First-principles data

monoclinic Ti$_2$TaSiGe$_5$ [C2] / HSE06 hybrid DFT / N(E) within ~0.2 eV of E$_F$ 0.250 states/eV per atom
MgAt2 [I-42d] / r2SCAN meta-GGA / second-order elastic constant C$_{13}$ 7.47 GPa / second-order elastic constant C$_{33}$ 12.77 GPa / second-order elastic constant C$_{44}$ 7.76 GPa / Poisson's ratio (Voigt–Reuss–Hill average) 0.259 / v$_L$ (polycrystal) 1.571 km/s / v$_t$ (polycrystal) 0.896 km/s
trigonal Ni$_2$PtAl$_3$ [P3m1], (10$\bar{1}$0)-plane biaxial strain: +1% / HSE06 hybrid DFT / N(E) within ~0.2 eV of E$_F$ 0.334 states/eV per atom / strain-induced change in total energy 1.469 meV/atom / ⟨σ$_∥$⟩ (tension positive) 2.204 GPa
tetragonal Co$_2$PtPdSi$_2$ [P$\bar{4}$m2] / DFT (PBEsol) (remark: without LO-TO splitting) / top zone-centre optical mode 412 cm^-1
monoclinic Mg$_3$Y$_4$Co$_2$ [P2/m], under uniaxial strain of -0.75% in the [100] direction / SevenNet-0 (machine-learned potential) / volume 23.9 Å^3/atom
rock-salt TaC [Fm-3m] / r2SCAN meta-GGA / volume 11.1 Å^3/atom; vs experiment: volume = 11.04 Å³/atom (diffraction)
monoclinic NiPtBi$_3$ [P2$_1$/m] / r2SCAN meta-GGA / unit-cell parameter a 7.580 angstrom / unit-cell edge length b 4.084 angstrom / lattice parameter c 7.637 angstrom / crystal density 12.44 g/cm^3 / average nearest-neighbour interatomic distance 2.739 angstrom / conventional unit-cell parameter β 96.05 deg
trigonal Rh$_2$Pt$_7$ [P$\bar{3}$1m] / SevenNet-0 (machine-learned potential) / Voigt–Reuss–Hill shear modulus 51.54 GPa / polycrystalline Young's modulus (Hill) 144.3 GPa / second-order elastic constant C$_{11}$ 339.3 GPa / second-order elastic constant C$_{12}$ 208.4 GPa / second-order elastic constant C$_{13}$ 181.2 GPa / second-order elastic constant C$_{33}$ 347.6 GPa